First-principles data

formula	space group	case	theory	remark	cell volume per atom [Å³ per atom]	experiment
Ir-Co-Ni compound IrCo2Ni	P3m1	-0.5% uniaxial strain along [1-100]	PET-OMat-S (machine-learned potential)	-	12	-
hafnium indium nitride Hf5InN6	C2/m	-	r2SCAN meta-GGA	-	12	-
Cd5Zn2SSe6	R3m	-	Stillinger-Weber (force field)	-	26	-
potassium yttrium tin oxide KYSn2O6	P4/mmm	-	DFT (PBEsol)	-	13	-
vacancy-ordered double perovskite Rb2SnCl6	Fm-3m	-	DFT (PBEsol)	-	29	volume = 28.94 Å³/atom (diffraction)
iridium platinum palladium silicide Ir2PtPdSi4	Pm	+0.8% biaxial strain in the (001) plane	PET-MAD-S 1.6 (machine-learned potential)	-	15	-
niobium tungsten molybdenum sulfide Nb2WMoS8	Pmm2	-	GFN1-xTB (tight binding)	doubtful: it relaxed to a cell whose proportions differ from the given one's by over 8%	16	-
3R-molybdenum disulfide	R3m	at 2 GPa	GFN1-xTB (tight binding)	doubtful: it relaxed to a cell whose proportions differ from the given one's by over 8%	17	MoS2 (R3m) at ambient pressure: volume = 17.73 Å³/atom (diffraction)
In2O (indium suboxide)	Pn-3m	-	PBE+SOC	-	23	-
α-sodium aluminate	-	+0.5% uniaxial strain along [1-100]	PET-OMat-S (machine-learned potential)	-	10	-
SnSiO4	Imm2	-	DFT (PBEsol)	-	21	-
hafnium zirconium vanadium nitride HfZr2VN4	P4mm	+2% biaxial strain in the (001) plane	MACE-MPA-0 (machine-learned potential)	-	12	-
gamma-Si3N4	Fd-3m	-	LAK	-	8	Si3N4 (P63/m): volume = 10.42 Å³/atom (diffraction)
tantalum lead selenide TaPbSe2	P-6m2	-1% uniaxial strain along [11-20]	DFT (PBEsol)	-	24	unstrained TaPbSe2 (P-6m2): volume = 23.96 Å³/atom (diffraction)
GeSiO4	C2	-0.75% biaxial strain in the (001) plane	DFT (PBEsol)	-	16	-
PbZnSe2	R-3m	-3.6% biaxial strain in the (0001) plane	SevenNet-l3i5 (machine-learned potential)	-	23	-